First-principles data

[GGA-PBEsol] cubic La6In2NO (Fm-3m, No. 225), with the lattice vectors of La6Al2NO: average nearest-neighbor distance = 2.694 Å, average In-site bond length (12 nearest neighbors) = 3.532 Å
[HISS+SOC] Zr2GaSb3 (P-4m2): calculated energy band gap = 0.0 eV
[r²SCAN+D3(BJ)] monoclinic SiGe5P6 (Cm, No. 8): volume per atom = 21 Å³ per atom
[rev-vdW-DF2] rhombohedral AuCNS (R3m, No. 160): conduction-band effective mass = 0.49 m₀
[SevenNet-l3i5 (machine-learned potential)] tetragonal TiTa2NbC4 (P4/mmm, No. 123): elastic constant C44 = 129.1 GPa, Poisson's ratio (Hill) = 0.260, longitudinal acoustic velocity (polycrystalline average) = 7.144 km/s, S-wave velocity of the polycrystalline material = 4.072 km/s, Debye temperature derived from elastic moduli = 604.6 K
[HSE] tetragonal BaLaMg2 (P4/mmm, No. 123) (remark: without LO-TO splitting): maximum zone-center phonon frequency (no LO-TO splitting) = 180 cm⁻¹
[LAK] YTaO4 (P4/nbm) (remark: doubtful: it includes the strain energy of another functional's geometry): ΔHf = -3.6 eV per atom; vs measured: YTaO4 (M' monoclinic, P2/c): formation enthalpy = -2067 kJ/mol (powder, 298 K, oxide melt solution calorimetry with literature oxide enthalpies)
[GGA-PBEsol] tetragonal YZrSb (P4/nmm, No. 129): volume per atom = 25 Å³ per atom
[SevenNet-l3i5 (machine-learned potential)] cubic BaTiIrGa (F-43m, No. 216): ΔHf = 0.1 eV per atom
[GGA-PBEsol] orthorhombic FeGe2 (Fmmm, No. 69): ρ_calc = 8.101 g/cm3, average nearest-neighbor distance = 2.486 Å, a = 4.872 Å, cell parameter along the b axis = 8.219 Å, unit cell dimension c = 8.235 Å, average Ge-site bond length (15 nearest neighbors) = 2.865 Å; vs measured: FeGe2 (tetragonal, I4/mcm): density = 7.7 g/cm³
[r²SCAN] hexagonal TiSiC2 (P63mc, No. 186), -4.5% (10-10) biaxial strain, out-of-plane dimension fixed: average nearest-neighbor distance = 1.859 Å, distance from silicon to the closest atom in its first coordination shell = 1.823 Å, longest Si–X distance (X = first-shell neighbor) = 1.904 Å
[GGA-PBEsol] Ba5CaGa2O2 (I4/mmm): incompressibility = 38 GPa
[HSE] tetragonal Zn4Cu2Ga (I4/mmm, No. 139) (remark: doubtful: it includes the strain energy of another functional's geometry): ΔHf = 0.0 eV per atom
[r²SCAN] orthorhombic SrAuZn2Si (Fmm2, No. 42): volume per atom = 20 Å³ per atom
[GGA-PBEsol] tetragonal Cs4NaLi3Se4 (I-42m, No. 121): conduction-band effective mass = 0.37 m₀
[rev-vdW-DF2] SiO2 (P-3m1) (remark: without LO-TO splitting): maximum zone-center phonon frequency (no LO-TO splitting) = 822 cm⁻¹; vs measured: SiO2 (P42/mnm): highest zone-centre phonon = 966.2 cm⁻¹ (Raman)
[rVV10] rhombohedral PdO2 (R-3m, No. 166): volume per atom = 12 Å³ per atom
[SOGGA] Nb3Mo (Fm-3m): incompressibility = 210 GPa; vs measured: Nb0.75Mo0.25 (alloy, Im-3m): bulk modulus = 188.8 GPa (298 K, ultrasonic pulse superposition)
[PET-OMAD-S (machine-learned potential)] tetragonal HfZrAg2Cu2Al2 (P-4m2, No. 115): elastic constant C44 = 43.39 GPa, Poisson's ratio (Hill) = 0.397, longitudinal acoustic velocity (polycrystalline average) = 4.330 km/s, S-wave velocity of the polycrystalline material = 1.787 km/s, Debye temperature derived from elastic moduli = 238.4 K
[LDA] monoclinic ordered Si0.5Ge0.5 (Cm, No. 8), under 3 GPa: wavenumber of the lowest-lying optical phonon at the Brillouin zone centre (negative if imaginary) = 91.07 cm⁻¹
[GGA-PBEsol] trigonal LuNi2P2 (P-3m1, No. 164): calculated energy band gap = 0.0 eV
[evGW0@r²SCAN] cubic BaSi2, +0.5% uniaxial strain parallel to [001] (remark: doubtful): calculated Eg (direct) = 0.318 eV; vs measured: BaSi2 (Pnma): smallest direct gap = 1.39 eV (film, 500 nm, 295 K, direct absorption edge from photocurrent spectrum)
[r²SCAN-L] hexagonal HfZnIn (P63/mmc, No. 194): calculated energy band gap = 0.0 eV
[vdW-DF] LiYAuAl (F-43m): volume per atom = 19 Å³ per atom
[r²SCAN] tetragonal Ta5Fe (P4/mmm, No. 123), (100) biaxial strain, ε = -1.2% (remark: without LO-TO splitting): maximum zone-center phonon frequency (no LO-TO splitting) = 235 cm⁻¹
[GGA-PBEsol] cubic HgNi (Pm-3m, No. 221), (001) biaxial strain, ε = -0.75% (remark: without LO-TO splitting): maximum zone-center phonon frequency (no LO-TO splitting) = 189 cm⁻¹
[r²SCAN] orthorhombic MgPt2Ni (Cmmm, No. 65): magnetization M = 0.3 μB per atom
[r²SCAN+D3(BJ)] HfZrS4 (P2/m), -2.4% biaxial strain in the (001) plane: a = 5.710 Å, cell parameter along the b axis = 3.558 Å, unit cell dimension c = 6.354 Å, ρ_calc = 5.119 g/cm3, average nearest-neighbor distance = 2.530 Å, distance from sulfur to the closest atom in its first coordination shell = 2.520 Å
[rev-vdW-DF2] monoclinic RhBr3 (C2/m, No. 12): wavenumber of the lowest-lying optical phonon at the Brillouin zone centre (negative if imaginary) = 74.64 cm⁻¹
[mTASK] trigonal BaSr2Sb2 (P-3m1, No. 164): conduction-band effective mass = 0.40 m₀
[LDA] trigonal CaAg2Se2 (P-3m1, No. 164): elastic constant C13 = 48.56 GPa, elastic constant C33 = 98.78 GPa, elastic constant C44 = 27.67 GPa, Poisson's ratio (Hill) = 0.331, longitudinal acoustic velocity (polycrystalline average) = 4.005 km/s, S-wave velocity of the polycrystalline material = 2.014 km/s
[TASK] HfZrTiS6 (Cm): directionally averaged hole effective mass (harmonic mean) = 0.797 m₀